First-principles data

Within r2SCAN, In2GaAl3Sb6 in P3m1 is found to have a volume of 31.2 Å³ per atom.
Within PBEsol, cubic tantalum mononitride is found to have a volume of 10.5 Å³ per atom. Experimentally, TaN (P6/mmm) has a volume of 11.28 Å³/atom (diffraction).
Within PBEsol+D3, tetragonal ordered Si1.5Ge0.5C in I-4m2 (+1.6% uniaxial strain along [110]) is found to have a volume of 13.2 Å³ per atom.
Within PBE, rhombohedral Co3FeS8 in R-3 (+1% biaxial strain in the (0001) plane) is found to have a volume of 13.9 Å³ per atom.
Within PBE, PbGeTi2O6 in I4mm (-2% biaxial strain in the (001) plane) is found to have a volume of 13.9 Å³ per atom.
Pb2ZrNbO6 in Fm-3m (+2.4% biaxial strain in the (001) plane) was studied in PBEsol, where its volume equals 14.2 Å³ per atom.
Pd3In3Sn2 in R3m (at 6 GPa) was studied in PET-MAD-S 1.6 (machine-learned potential), where its volume equals 20.1 Å³ per atom.
hexagonal AgK5S3 in P-62m (+1.5% biaxial strain in the (0001) plane) was studied in LDA, where its volume equals 30.5 Å³ per atom.
Within LDA, rhombohedral AlGaLu2O6 in R3 is found to have a volume of 10.8 Å³ per atom.
tetragonal V2ZrH4 in I41/a (+3.6% biaxial strain in the (110) plane) was studied in PBE, where its volume equals 8.7 Å³ per atom.
α-stannous oxide was studied in optB88-vdW, where its volume equals 19.1 Å³ per atom. Measurements on it find a volume of 17.46 Å³/atom (diffraction).
HgCd3S4 in Cm was studied in PBE, where its volume equals 26.3 Å³ per atom.